Computed values

CoFe2Ge (space group P4/mmm) by DFT (r2SCAN) (remark: doubtful) -> formation energy from the elements -0.1 eV atom⁻¹
CaGa3Pd2 (space group P6/mmm) by TM -> average volume per atom 17 Å3/atom
Cr5W3 (space group P4/mmm) by DFT-LDA -> mean density of states in a window of roughly ±0.2 eV centred on E_F 0.650 states/eV per atom
AgAlSe2 (space group P-4m2) by hybrid DFT (HSE06) -> average volume per atom 25 Å3/atom [experiment: AgAlSe2 (I-42d): volume 23.83 Å³/atom (diffraction)]